Computed values

When copper at the vanadium position in magnesium orthovanadate in #64 (1 in every 4 substituted) is calculated with SCAN (remark: doubtful), the calculated widest gap near the Fermi level is 1.923 eV. When undoped Mg3V2O8 (Cmce) is measured, the optical gap is 3.85 eV (fundamental absorption boundary, optical absorption).

When hafnium tritelluride in #11 is calculated with r²SCAN+D3(BJ), the density of states within about 0.4 eV of the Fermi level is 0.297 states/eV per atom.

We ran LDA on B1 Co6 Ge2 in #189 and found that its density of states within about 0.4 eV of the Fermi level is 1.259 states/eV per atom, its spin polarisation near the Fermi level is -48.32 % and its largest spin moment on one atom is 0.948 μB.

We ran HSE on oxygen at the carbon position in C1 Fe3 Mg1 in #166 (1 in every 7 substituted) and found that its net spin moment of the cell is 54.72 μB and its largest spin moment on one atom is 2.747 μB.

We ran N12 on a neutral copper-on-magnesium antisite in Cu2 Ge1 Mg1 Se4 in #121 (32-atom supercell, referenced to the pure elements) and found that its formation energy is 1.76 eV.

When P2 Sc1 Ti2 Zr1 in #107 is calculated with HSE, the density of states within about 0.2 eV of the Fermi level is 0.497 states/eV per atom.

When Pb5S2Se3 in Immm is calculated with GGA-PBEsol, the lowest optical phonon at the zone centre (negative if imaginary) is 21.41 cm⁻¹.

When a neutral nickel-on-iron antisite in Al1 Co1 Fe1 Ni1 in #216 (32-atom supercell, referenced to the pure elements) is calculated with MS1 (remark: doubtful: it includes the strain energy of another functional's geometry), the formation energy is 0.18 eV.

When the (11-20) facet of Ag1 Ge1 Sc1 in #187 (8.6-Å-thick slab) is calculated with optPBE-vdW (remark: doubtful: it includes the strain energy of another functional's geometry), the surface energy is 1.22 J/m².

When Al3 Ir1 La1 in #107 is calculated with BLYP (remark: doubtful: it includes the strain energy of another functional's geometry), the formation energy is -0.83 eV per atom.

We ran HSE03 on the (100) facet of Cd1 Hg1 Se5 Zn3 in #44 (8.2-Å-thick slab) and found that its calculated band gap is 1.91 eV.

We ran PBEsol+U on tantalum at the tin position in copper zinc tin sulfide in #121 (1 in every 4 substituted) and found that its calculated widest gap near the Fermi level is 0.653 eV and its calculated gap between filled and empty levels is 0.000 eV.

We ran GGA-PBEsol on iodine at the tellurium position (site 2 of 3) in Hg1 Se3 Te3 Zn5 in #8 (1 in every 9 substituted) (remark: doubtful) and found that its substitution energy is 0.53 eV.

We ran HSE on a neutral Ti vacancy in ZnTiF6 in P-31c (48-atom cell) (remark: doubtful) and found that its calculated widest gap near the Fermi level is 3.162 eV.

We ran r²SCAN+D3(BJ) on a 2D slab of Sc1 Se5 in #63 (thickness 1 layer) and found that its cleavage energy is 0.30 J/m².

We ran HSE on the (101) surface of La3Zn2 in I4/mmm (11.0 Å film) (remark: doubtful: it includes the strain energy of another functional's geometry) and found that its surface energy is 0.94 J/m².

We ran GGA-PBEsol on the (11-20) facet of As1 La1 N1 Zn1 in #186 (10.0-Å-thick slab) and found that its density of states within about 0.2 eV of the Fermi level is 0.738 states/eV per atom.

When Co3 Ni2 Ru2 in #160 is calculated with r²SCAN, the lattice constant a is 2.566 Å, the lattice constant c is 43.48 Å, the density is 9.973 g/cm³, the mean distance to the nearest neighbour is 2.504 Å and the shortest distance between two atoms is 2.477 Å.

When a 2D slab of Co1 S3 Sb1 in #12 (thickness 1 layer) is calculated with LDA, the calculated band gap is 0.29 eV.

We ran r²SCAN on the (001) facet of Ag1 Mg2 Sr1 in #63 (12.6-Å-thick slab) and found that its density of states within about 0.2 eV of the Fermi level is 0.541 states/eV per atom.

When Ba3 Pb5 in #63 is calculated with r²SCAN, the lattice constant a is 11.29 Å, the lattice constant b is 9.233 Å, the lattice constant c is 11.47 Å, the density is 8.044 g/cm³, the mean distance to the nearest neighbour is 3.333 Å and the shortest distance between two atoms is 3.166 Å. Experiment gives Ba3 Pb5 (Cmcm) a = 11.154, b = 9.053, c = 11.38 Å (on the paper's own axes) and a density of 8.39 g/cm³ (Pu3Pd5 type, X-ray diffraction).

We ran PET-OMAD-S (machine-learned potential) on a neutral calcium-on-germanium antisite (3-fold site) in Ca1 Ge1 Zn1 in #157 (27-atom supercell, referenced to the pure elements) and found that its formation energy is 3.77 eV.

When the (010) facet of Cd1 S2 Se2 Zn3 in #8 (9.9-Å-thick slab) is calculated with GGA-PBEsol, the surface energy is 0.42 J/m².

We ran r²SCAN on Al1 Fe1 H6 K1 in #5 and found that its lattice constant a is 4.294 Å, its lattice constant b is 7.436 Å, its lattice constant c is 5.834 Å, its density is 2.281 g/cm³, its mean distance to the nearest neighbour is 1.706 Å and its mean distance from Al to its 6 nearest neighbours is 1.792 Å.

When the (11-20) facet of C1 Cr1 Mo1 in #156 (5.9-Å-thick slab) is calculated with HSE (remark: doubtful: it includes the strain energy of another functional's geometry), the surface energy is 2.60 J/m².

We ran optB88-vdW on a (001)-oriented slab of Pd1 Rh4 (roughly 14 Å in thickness, a {110} face of the cubic parent, outermost rhodium substituted with platinum) and found that its work function is 5.42 eV.

When La6 Rh1 Te2 in #189 is calculated with r²SCAN, the formation energy is -1.02 eV per atom.

We ran HSE on a neutral Zn vacancy in SrZn3Ga2 in P6/mmm (36-atom cell, from the pure elements) (remark: doubtful: it includes the strain energy of another functional's geometry) and found that its formation energy is 0.53 eV.

We ran BEEF-vdW on Po3 Ra1 in #127 and found that its electron effective mass is 0.18 electron masses.

When a neutral iron-on-magnesium antisite in Fe1 Mg1 P2 Ru1 in #119 (supercell of 25 atoms) is calculated with r²SCAN (remark: doubtful), the mean outward shift of the defect site's first shell of neighbours is -0.014 Å and the largest shift of a host atom is 0.045 Å.

We ran r²SCAN on Au4 Ba1 Pd2 in #139 and found that its volume is 20.0 Å³ per atom.

We ran SCAN+rVV10 on CoAsTe in P213 (remark: doubtful: it includes the strain energy of another functional's geometry) and found that its formation energy is -0.27 eV per atom.